Computed values

tetragonal GeO2 | DSH | calculated direct band gap: 5.128 eV [lab value: band gap 4.68 eV (rutile, 10 K, optical absorption)]
NiO2F2 [P-1], +2.4% uniaxial strain along [010] | hybrid DFT (HSE06) | calculated direct band gap: 2.157 eV
Zr5TiSn2 [I4/mmm, no. 139] | OFR2 | average volume per atom: 21.1 Å^3/atom
CuAgGeS2Te [Cm], +1.5% biaxial strain in the (010) plane | PBEsol+D3(BJ) (remark: doubtful: the gap is so narrow that the bands may be crossed or inverted) | calculated direct band gap: 0.099 eV
K2AgLiTeSe [I212121, no. 24] | DFT (r2SCAN) (remark: without LO-TO splitting) | maximum zone-center phonon frequency (no LO-TO splitting): 299 cm-1
GeSi7 [P3m1, no. 156] | SCAN+rVV10 | calculated band-gap energy: 0.60 eV
MgTlAlSeTe3 [P1] | DFT (r2SCAN) | average volume per atom: 32.9 Å^3/atom
CoW [Pm-3m], on the lattice of CoFe | DFT (r2SCAN) (remark: doubtful) | average Fermi velocity: 5.625 10⁵ m/s
Ba4SbTe2Cl [I4/mmm, no. 139] | AM05 | ΔHf: -1.68 eV per atom
PdAl [P213, no. 198], +2% biaxial strain in the (001) plane | HSEsol | average volume per atom: 14.4 Å^3/atom
MgTiFe4 [F-43m, no. 216] | SCAN (remark: doubtful) | electronic DOS in a window of about ±0.2 eV centered on the Fermi energy: 1.041 states/eV per atom | spin polarization near the Fermi level: -64.77 % | maximum site-projected spin moment: 2.398 μB
NiO [R-3m, no. 166] | DFT-LDA | average volume per atom: 8.4 Å^3/atom [lab value: NiO (Fm-3m): volume 9.12 Å³/atom (diffraction)]
Mg2SeTe [R3m, no. 160], -2.4% biaxial strain in the (0001) plane | hybrid DFT (HSE06) | calculated direct band gap: 2.502 eV | E_strain: 8.682 meV/atom | average in-plane stress (σxx + σyy)/2 (tensile > 0): -1.959 GPa
ScTiCo4 [F-43m] | LDA (VWN) | electronic DOS in a window of about ±0.2 eV centered on the Fermi energy: 1.114 states/eV per atom
Zn3S2Te [I-4m2, no. 119] | PET-OMat-S (machine-learned potential) | single-crystal elastic constant C44: 33.12 GPa | isotropic Poisson ratio (VRH): 0.297 | polycrystalline P-wave velocity: 4.459 km s⁻¹ | polycrystalline transverse sound velocity: 2.395 km s⁻¹ | Debye temperature (elastic): 279.4 K
VPd2Au [P4/mmm, no. 123] | rev-vdW-DF2 | calculated band-gap energy: 0.00 eV